Simulation summary

Within r²SCAN, Be2Zn3Se4Te (space group #160) (-1% biaxial strain parallel to (11-20)) is found to have a minimum optical phonon frequency ω_min at the Γ point (imaginary modes negative) of 40.67 cm⁻¹.
Within r²SCAN, LaPtO4 (space group #2) (remark: doubtful: the cells may be in different spin or electronic states, so their differences needn't come from the stated change; without LO-TO splitting) is found to have a highest optical phonon frequency at Γ of 880 cm⁻¹.
NaAg4Cl5 (space group #139) was studied in PET-MAD-S 1.6+D3(BJ) (machine-learned potential), where its minimum optical phonon frequency ω_min at the Γ point (imaginary modes negative) equals 10.24 cm⁻¹.
YAlP2 (space group #156) was studied in r²SCAN, where its computed min. direct gap equals 1.946 eV.
NbS (niobium monosulfide) (space group #187) (+2% biaxial strain parallel to (10-10)) was studied in N12-SX, where its DOS within ~0.2 eV of E_F equals 0.505 states/eV per atom, its Fermi-surface average of v_F equals 7.574 10⁵ m/s, its strain energy per atom equals 14.72 meV atom⁻¹ and its average in-plane stress (tensile positive) equals 7.849 GPa.
AgYSSe (space group #160) (keeping the NaYSSe lattice) was studied in HSE06+BSE, where its E_b^exc of the direct-exciton ground state equals 0.295 eV and its RI at 589 nm (incl. excitons) equals 2.971.
Within r²SCAN, Ca4Se2BrCl3 (space group #8) is found to have a ΔH_f of -2.5 eV/atom.
Within GGA-PBEsol, ordered AlAs0.5Sb0.5 (space group #31) is found to have a polycrystalline longitudinal sound velocity of 5.139 km/s, a polycrystalline shear wave velocity of 2.887 km/s and a Debye temperature Θ_D from the average sound velocity of 323.6 K.
Within r²SCAN, CoAuBi3 (space group #11) (remark: without LO-TO splitting) is found to have a highest optical phonon frequency at Γ of 232 cm⁻¹.
Ti2WNi (space group Immm) was studied in HSEsol, where its DOS within ~0.4 eV of E_F equals 0.389 states/eV per atom.
HfNbVN3 (space group #149) was studied in GGA-PBEsol, where its elastic tensor component C13 equals 180.9 GPa, its elastic tensor component C33 equals 684.7 GPa, its elastic tensor component C44 equals 197.4 GPa, its maximum site-projected spin moment equals 0.549 Bohr magnetons, its ν_VRH equals 0.256 and its polycrystalline longitudinal sound velocity equals 7.322 km/s.
Within HSEsol, PtNiGeSi (space group #25) (at a pressure of 5 GPa) is found to have a computed E_gap of 0.0 eV.
YOs2GeAs (space group I4mm) was studied in LDA (remark: doubtful: it includes the strain energy of another functional's geometry), where its ΔH_f equals -0.4 eV/atom.
Cs2P2SO5 (space group #44) was studied in r²SCAN, where its ΔH_f equals -2.1 eV/atom.
Within GGA-PBEsol, Mg2VO4 (space group #12) is found to have a Debye temperature Θ_D from the average sound velocity of 512.1 K.
Within GGA-PBEsol, Ga5AlN4P2 (space group #156) (remark: without LO-TO splitting) is found to have a highest optical phonon frequency at Γ of 634 cm⁻¹.
Within r²SCAN, Sr2AgAuCu2Si4 (space group #21) is found to have a K_0 of 90 GPa.
AgCuAl2 (space group #119) was studied in r²SCAN, where its bulk resistivity × MFP, basal plane equals 8.100 10⁻¹⁶ Ω m² and its ρλ along the c-axis equals 9.601 10⁻¹⁶ Ω m².
As measured, Ge0.25Si0.75 (diamond-type random alloy, Fd-3m) has a highest zone-centre phonon of 502 cm⁻¹ (film, 300 K, Raman scattering). ordered Ge0.25Si0.75 (space group #164) was studied in SG4 (remark: without LO-TO splitting), where its highest optical phonon frequency at Γ equals 496 cm⁻¹.
In the lab, HfPt (Cmcm) shows a formation enthalpy of -226 kJ/mol (experimental value quoted from Gachon et al.). B33 HfPt (space group Cmcm) was studied in OFR2 (remark: doubtful: it includes the strain energy of another functional's geometry), where its ΔH_f equals -1.2 eV/atom.
Within B1WC, Pb7HgTe8 (space group Pmmm) is found to have a computed min. direct gap of 1.163 eV.
Within rVV10+SOC, PtAu2Al (space group #140) is found to have a computed E_gap of 0.0 eV.
Within HSE12s, ScHfN (space group #187) is found to have a K_0 of 140 GPa.
ZrNH (space group #216) was studied in HSE06, where its computed min. direct gap equals 2.877 eV.
ordered Ga0.5Al0.5N (space group #166) (at a pressure of 6 GPa) was studied in mBEEF, where its volume per atom equals 9 Å³ per atom.
Within GGA-PBEsol, CdRhNiHg (space group #216) (keeping the CdRhNiIn lattice) is found to have a magnetization M of 0.0 Bohr magnetons per atom.
Zn5S2Te3 (space group Imm2) was studied in Stillinger-Weber (force field), where its G_VRH equals 31.55 GPa, its E_VRH equals 83.86 GPa, its ν_VRH equals 0.329, its polycrystalline longitudinal sound velocity equals 4.896 km/s, its polycrystalline shear wave velocity equals 2.470 km/s and its Debye temperature Θ_D from the average sound velocity equals 282.5 K.
Within GGA-PBEsol, Ni2AuGa (space group #123) (-1.2% biaxial strain parallel to (001)) is found to have a DOS within ~0.2 eV of E_F of 0.485 states/eV per atom, a Fermi-surface average of v_F of 1.986 10⁵ m/s, a strain energy per atom of 2.331 meV atom⁻¹ and an average in-plane stress (tensile positive) of -2.442 GPa.
InB4N3P2 (space group #8) was studied in GGA-PBEsol, where its mean bond length between the In site and its 2 nearest neighbours equals 2.692 Å.
Within GGA-PBEsol, Ta2VCN2 (space group #6) is found to have a ΔH_f of -0.9 eV/atom.
InSbCl6 (space group #149) was studied in r²SCAN+D3(BJ), where its lattice constant a equals 6.601 Å, its cell length c equals 6.031 Å, its crystal density equals 3.278 g/cm3 and its average nearest-neighbour interatomic distance equals 2.552 Å.
BeZnTe2 (space group #8) was studied in PET-OMat-S (machine-learned potential), where its G_VRH equals 29.14 GPa, its E_VRH equals 73.00 GPa, its ν_VRH equals 0.253, its polycrystalline longitudinal sound velocity equals 4.087 km/s, its polycrystalline shear wave velocity equals 2.351 km/s and its Debye temperature Θ_D from the average sound velocity equals 262.5 K.